1. iridarsenite (IrAs2) [P21/c], (001) surface, ending in As over As and Ir, from the bulk band edges: HSE06 ionization potential 5.41 eV
2. zinc-blende SZn, N_i diffusion, singly negative: HSE06 (remark: this method missed its lab check) migration energy Em for 3D transport 1.66 eV
3. Cu2S2Se2SiZn [C2], substitutional N impurity at the Se site (NSe): r2SCAN with HSE06 band edges (remark: further charges may be stable) zero-phonon transition energy for electron capture by the q = 0 defect 1.59 eV, relaxation energy for electron capture in charge state 0 0.15 eV, mean phonon energy Eph for capture of an electron by the 0 charge state 51 meV, classical electron capture barrier for charge state 0 3.53 eV, PL band maximum ħω_max for radiative capture of a CBM electron in charge state 0 1.44 eV, emission linewidth at 300 K for electron capture by the 0 charge state 0.24 eV
4. B3Ir4Zn [Pmmm]: r2SCAN average volume per atom 11.5 Å³/atom [measured: volume 11.44 Å³/atom (diffraction)]
5. wurtzite OZn [P6_3mc], Zr_i diffusion, net charge +4: HSE06 (remark: In r2SCAN another form that isn't compact lies up to 0.4 eV below the one that the barrier counts from) migration energy barrier Em parallel to the (0 0 1) plane 1.50 eV
6. AgAlMg2Te4(001) slab [I-42m], terminated by half a plane of Mg, with 2 Te beneath, from the bulk band edges: HSE06 E_vac − E_CBM 4.15 eV
7. CeSb2(111) slab [Cmce], Sb-terminated, with Ce and Ce beneath: r2SCAN+rVV10 isotropic surface stress f (tensile positive) 0.9 N/m
8. ilmenite-type O3SnTi, Ti-on-Sn antisite (TiSn), in the growth environment that most promotes this defect: r2SCAN+rVV10 with HSE06 band edges (remark: further charges may be stable) energy of defect formation with the Fermi level at the gap centre 2.15 eV
9. wurtzite GaN [P63mc], Be on Ga's site next to Mg on Ga's site: r2SCAN E(-1/-2) - E_VBM 0.55 eV
10. AgBaFS [P4/nmm], neutral Ag-site vacancy (VAg), Ag-rich chemical potentials: r2SCAN unrelaxed formation energy E_f 1.11 eV
11. Ba3SiO5 [I4/mcm], (100) surface, ending in Ba over 2 O: r2SCAN shift of the outer Ba atoms toward the vacuum, relative to the slab midplane -0.17 Å
12. Ti3Ga0.5Ge0.5C2 [P6_3/mmc], random substitutional alloy: r2SCAN mixing enthalpy -9.7 meV/atom, mixing enthalpy interaction parameter -0.232 eV per shared site, density 5.35 g/cm3, excess volume over the linear Vegard interpolation between end members -0.1 %